formula, space group, system, functional, remark, result, observed
LiFeZrSnO6, R3, -, mBJ, not the ground state, largest single-site spin moment (m_max) 4.164 μB, -
Sr2MnHgO2Se2, Cm, -, LDA+U, -, largest single-site spin moment (m_max) 4.392 μB, -
2H-VTe2, -, -, HSE03, -, largest single-site spin moment (m_max) 1.468 μB, -
V6PdSb (vanadium palladium antimonide), Pm-3, -, DFT (PBEsol), -, largest single-site spin moment (m_max) 0.112 μB; polycrystalline Poisson's ratio ν (Hill average) 0.377; longitudinal sound velocity vl (polycrystalline) 5.790 km/s; vt (polycrystal) 2.571 km/s; Debye temperature ΘD from the average sound velocity 358.4 K, -
BaNiZnCl6 (barium nickel zinc chloride), P312, -, PBEsol+SOC, -, largest single-site spin moment (m_max) 1.446 μB; maximum on-site orbital magnetic moment (absolute value) 0.141 μB, -
ReLi2Br4Cl2, P-1, -, DD-r2SCANH, not the ground state, largest single-site spin moment (m_max) 2.199 μB, -
Mn4S3Te, Cm, on the lattice of Cd4S3Te, hybrid DFT (HSE06), -, largest single-site spin moment (m_max) 4.691 μB, -
ScSbNi2O6, R3, "ε_biax = -1.5% in the (11-20) plane, all other strains zero", EV93, not the ground state, largest single-site spin moment (m_max) 1.602 μB, "unstrained ScSbNi2O6 (trigonal corundum-related Ni3TeO6 type, R3): ordered moment 1.87 μB (for Ni, 1.7 K, neutron powder diffraction)"